Simulation summary

BaPbNb₂O₆ (I4/mmm) by r²SCAN -> calculated VBM–CBM gap 0.00 eV
PbO, sheet by HSE -> calculated VBM–CBM gap 3.40 eV
ZnO (P42/mnm), -2.25% uniaxial strain along [100] by HSE06@PBE -> calculated VBM–CBM gap 2.62 eV; vs expt.: unstrained ZnO (phase not stated): band gap = 3.2 eV (probably optical gap)
rorisite (CaFCl) by PBE0@PBE -> calculated VBM–CBM gap 8.20 eV
LiNbO3-type ZnSnO3 (R3c) by LDA+U -> calculated VBM–CBM gap 1.59 eV; vs expt.: band gap = 3.4 eV
Sr2Hg4CdIn (R-3m), +0.8% uniaxial strain along [1-100] by GGA-PBEsol -> calculated VBM–CBM gap 0.00 eV
MgZnSi₂O₆ (Cm) by HSE06@PBE -> calculated VBM–CBM gap 3.76 eV
Cd₅ZnS₅Se (P3m1) by DFT-LDA -> calculated VBM–CBM gap 0.57 eV
Ga₂Al₃PSb₄ (R3m), +2% biaxial strain in the (0001) plane by LDA (VWN) -> calculated VBM–CBM gap 0.00 eV
cubic PbTiO3 (Pm-3m) by PBE0 -> calculated VBM–CBM gap 3.43 eV
Al2PAs (P3m1) by HSE06@PBE -> calculated VBM–CBM gap 1.91 eV
SiGe (I-4m2) by GGA-PBEsol -> calculated VBM–CBM gap 0.36 eV; vs expt.: Si0.5Ge0.5 (alloy, amorphous): optical gap = 1.45 eV (film, hydrogenated a-Si,Ge:H, about 50 at.% Ge, glow discharge, Tauc plot)
In2PSb (P-4m2) by PBE+D4 -> calculated VBM–CBM gap 0.00 eV
double perovskite Cs₂NaYCl₆ by HSE -> calculated VBM–CBM gap 6.60 eV
MnBi2Te4 (R-3m) by PBE+D3(BJ) -> calculated VBM–CBM gap 0.29 eV; vs expt.: band gap = 0.17 eV (single crystal, 30 K, infrared interband onset)
akimotoite (MgSiO3) (R-3) by GW (G0W0@PBE) -> calculated VBM–CBM gap 8.82 eV; vs expt.: MgSiO3 (enstatite, Pbca): band gap = 8.8 eV (300 K, normal-incidence specular reflectance)
Ge₂N₂O (Cmc2₁), +1% uniaxial strain along [010] by HSE06@PBE -> calculated VBM–CBM gap 4.08 eV
Y₂GeSiO₇ (Cm) by GW (G0W0@PBE) -> calculated VBM–CBM gap 6.68 eV
Ag2FI (R-3m) by MS2 -> calculated VBM–CBM gap 0.00 eV
PtPdBr₈ (Imm2) by PW91 -> calculated VBM–CBM gap 0.00 eV
orthorhombic perovskite KNbO₃, +2% uniaxial strain along [100] by HSE06@PBE -> calculated VBM–CBM gap 3.87 eV
NbTi₃O₈ (Immm), -1.5% biaxial strain in the (001) plane by GGA-PBEsol -> calculated VBM–CBM gap 0.00 eV
AlInC₃N₆ (R3c) by DFT-LDA -> calculated VBM–CBM gap 2.26 eV
HfSnO₄ (P-4m2) by GW (G0W0@PBE) -> calculated VBM–CBM gap 3.08 eV
perovskite KZnF₃ (Pm-3m), +1% uniaxial strain along [001] by GGA-PBEsol -> calculated VBM–CBM gap 3.58 eV
ScYAl₂O₆ (Fm-3m) by PW91 -> calculated VBM–CBM gap 1.78 eV
Sn₂Pt₂S₇Se (Cm), +1.5% uniaxial strain along [100] by PBE+D3(BJ) -> calculated VBM–CBM gap 0.78 eV
HfZrO4 (Cmmm), -1.5% biaxial strain in the (001) plane by GGA-PBEsol -> calculated VBM–CBM gap 3.72 eV
GeSi₂O₆ (C2), -1% biaxial strain in the (001) plane by r²SCAN -> calculated VBM–CBM gap 5.55 eV
magnesite (MgCO₃) (R-3c) by GGA-PBE -> calculated VBM–CBM gap 4.97 eV
WSnS₂Se₂, two-dimensional structure by HSE -> calculated VBM–CBM gap 0.00 eV
NiHfO₃ (R3c), on the lattice of NiTiO3 by HSE -> calculated VBM–CBM gap 5.26 eV